orthorhombic InS, start: r²SCAN
functional: G₀W₀@r²SCAN
G0W0-corrected r2SCAN minimum direct band gap: 2.52 eV
difference between the direct and fundamental band gaps (G0W0 from r2SCAN): 0.57 eV
measured: smallest direct gap = 2.58 eV (orthorhombic, single crystal, 10 K, optical absorption)

monoclinic PdPtS4 (P2_1/c, no. 14), start: r²SCAN
functional: G₀W₀@r²SCAN
G0W0-corrected r2SCAN minimum direct band gap: 1.86 eV
difference between the direct and fundamental band gaps (G0W0 from r2SCAN): 0.71 eV

CsAlF4 (P4/mbm)
functional: G₀W₀@r²SCAN
G0W0-corrected r2SCAN minimum direct band gap: 12.34 eV
difference between the direct and fundamental band gaps (G0W0 from r2SCAN): 0.21 eV

double perovskite Ba2YSbO6, start: r²SCAN
functional: G₀W₀@r²SCAN
G0W0-corrected r2SCAN minimum direct band gap: 6.35 eV
difference between the direct and fundamental band gaps (G0W0 from r2SCAN): 0.00 eV

wurtz-stannite Li2CdGeO4, start: r²SCAN
functional: G₀W₀@r²SCAN
G0W0-corrected r2SCAN minimum direct band gap: 5.21 eV
difference between the direct and fundamental band gaps (G0W0 from r2SCAN): 0.21 eV

GeSi8 (F-43m), start: r²SCAN
functional: G₀W₀@r²SCAN
G0W0-corrected r2SCAN minimum direct band gap: 1.39 eV
difference between the direct and fundamental band gaps (G0W0 from r2SCAN): 0.10 eV

Sr2PdO3 (Immm)
functional: G₀W₀@r²SCAN
G0W0-corrected r2SCAN minimum direct band gap: 2.57 eV
difference between the direct and fundamental band gaps (G0W0 from r2SCAN): 0.40 eV

rock salt SrO, start: r²SCAN
functional: G₀W₀@r²SCAN
G0W0-corrected r2SCAN minimum direct band gap: 5.75 eV
difference between the direct and fundamental band gaps (G0W0 from r2SCAN): 0.13 eV
measured: smallest direct gap = 5.79 eV (NaCl structure, 2 K, at X)

NaMg2Al2SbTe4 (C2), start: r²SCAN
functional: G₀W₀@r²SCAN
G0W0-corrected r2SCAN minimum direct band gap: 3.38 eV
difference between the direct and fundamental band gaps (G0W0 from r2SCAN): 0.00 eV

AuRhS2 (R-3m), start: r²SCAN
functional: G₀W₀@r²SCAN
G0W0-corrected r2SCAN minimum direct band gap: 1.80 eV
difference between the direct and fundamental band gaps (G0W0 from r2SCAN): 0.37 eV

orthorhombic BeSiN2 (Pna2_1, no. 33), start: r²SCAN
functional: G₀W₀@r²SCAN
G0W0-corrected r2SCAN minimum direct band gap: 6.40 eV
difference between the direct and fundamental band gaps (G0W0 from r2SCAN): 0.00 eV

BiBO3 (P21/c), start: r²SCAN
functional: G₀W₀@r²SCAN
G0W0-corrected r2SCAN minimum direct band gap: 5.14 eV
difference between the direct and fundamental band gaps (G0W0 from r2SCAN): 0.01 eV

monoclinic K3GaV2O8 (C2, no. 5)
functional: G₀W₀@r²SCAN
G0W0-corrected r2SCAN minimum direct band gap: 6.24 eV
difference between the direct and fundamental band gaps (G0W0 from r2SCAN): 0.00 eV

hexagonal SrBe3O4 (P-62c, no. 190)
functional: G₀W₀@r²SCAN
G0W0-corrected r2SCAN minimum direct band gap: 6.78 eV
difference between the direct and fundamental band gaps (G0W0 from r2SCAN): 0.00 eV

orthorhombic RbB4CN3 (Cmcm, no. 63), start: r²SCAN
functional: G₀W₀@r²SCAN
G0W0-corrected r2SCAN minimum direct band gap: 2.88 eV
difference between the direct and fundamental band gaps (G0W0 from r2SCAN): 0.00 eV

wurtzite BAs (P6_3mc, no. 186), start: r²SCAN
functional: G₀W₀@r²SCAN
G0W0-corrected r2SCAN minimum direct band gap: 3.15 eV
difference between the direct and fundamental band gaps (G0W0 from r2SCAN): 1.15 eV
measured: BAs (F-43m): smallest direct gap = 4.12 eV (298 K, ellipsometry)

SmZnAsO (P4/nmm)
functional: G₀W₀@r²SCAN
remark: 4f levels left out
G0W0-corrected r2SCAN minimum direct band gap: 1.96 eV
difference between the direct and fundamental band gaps (G0W0 from r2SCAN): 0.02 eV
measured: band gap = 1.9 eV (optical)

hexagonal Dy2O3
functional: G₀W₀@r²SCAN
remark: 4f levels left out
G0W0-corrected r2SCAN minimum direct band gap: 6.47 eV
difference between the direct and fundamental band gaps (G0W0 from r2SCAN): 0.09 eV
measured: Dy2O3 (Ia-3): band gap = 5.0 eV

NaAlSe2 (I4/mcm), start: r²SCAN
functional: G₀W₀@r²SCAN
G0W0-corrected r2SCAN minimum direct band gap: 4.31 eV
difference between the direct and fundamental band gaps (G0W0 from r2SCAN): 0.30 eV

orthorhombic LiGeSi3As4 (Pbam, no. 55), start: r²SCAN
functional: G₀W₀@r²SCAN
G0W0-corrected r2SCAN minimum direct band gap: 1.95 eV
difference between the direct and fundamental band gaps (G0W0 from r2SCAN): 0.46 eV

rhombohedral K2Ba5Mg3H18 (R-3m, no. 166), start: r²SCAN
functional: G₀W₀@r²SCAN
G0W0-corrected r2SCAN minimum direct band gap: 3.58 eV
difference between the direct and fundamental band gaps (G0W0 from r2SCAN): 0.08 eV

monoclinic Lu2BiO3Cl3 (P2_1/m, no. 11), start: r²SCAN
functional: G₀W₀@r²SCAN
G0W0-corrected r2SCAN minimum direct band gap: 6.44 eV
difference between the direct and fundamental band gaps (G0W0 from r2SCAN): 0.25 eV

Y7Bi3O10Cl10 (Pm), start: r²SCAN
functional: G₀W₀@r²SCAN
G0W0-corrected r2SCAN minimum direct band gap: 5.72 eV
difference between the direct and fundamental band gaps (G0W0 from r2SCAN): 0.01 eV

monoclinic K4Mo2O6S2·3H2O (C2/c, no. 15)
functional: G₀W₀@r²SCAN
G0W0-corrected r2SCAN minimum direct band gap: 6.06 eV
difference between the direct and fundamental band gaps (G0W0 from r2SCAN): 0.02 eV